First-principles data

hexagonal PdCo (P-6m2) by SevenNet-0 (machine-learned potential) -> volume 13.5 Å3/atom
Li2CuF4 (P21/c) by r²SCAN (remark: doubtful) -> conduction-band effective mass 6.42 m0
orthorhombic CrTi2N3 (Immm) by LDA (remark: doubtful: it includes the strain energy of another functional's geometry) -> formation energy from the elements -1.95 eV/atom
tetragonal HfTeF2 (P4/mmm), +2% isotropic strain within the (001) plane by WC -> strain energy 12.10 meV per atom, direction-averaged in-plane stress σ_ip (positive for tension) 4.084 GPa
cubic K3Sb (Fm-3m), under 1 GPa by PBEsol -> lowest optical phonon frequency at Γ (imaginary shown as negative) 71.63 cm⁻¹
orthorhombic Sn3TiO8 (Pmmm), fixed HfSn3O8 cell by PBEsol -> calculated E_gap 0.76 eV
FeRuCS, sheet by PBE -> net magnetization 0.18 μB per atom
Ge2SeTe (Cm), Cm order with 39% unlike pairs by PET-OMat-S (machine-learned potential) -> bulk modulus B 30 GPa [observed: Ge2SeTe (alloy, R3m): bulk modulus = 43 GPa (synchrotron powder XRD in a diamond anvil cell)]
InAlPAs (Pm) by LDA (remark: doubtful) -> conduction-band effective mass 0.29 m0
trigonal Zn2SeTe (P3m1), (10-10) biaxial strain, ε_∥ = +2%, ε_⊥ = 0 by Stillinger-Weber (force field) -> strain energy 10.46 meV per atom, direction-averaged in-plane stress σ_ip (positive for tension) 3.110 GPa
GaIn2BN4 (Pm) by r²SCAN -> direction-averaged hole mass m_h (harmonic mean) 0.330 m0
2H-NbS2 (P63/mmc), under 8 GPa by PBE+D3(BJ) -> volume 16.8 Å3/atom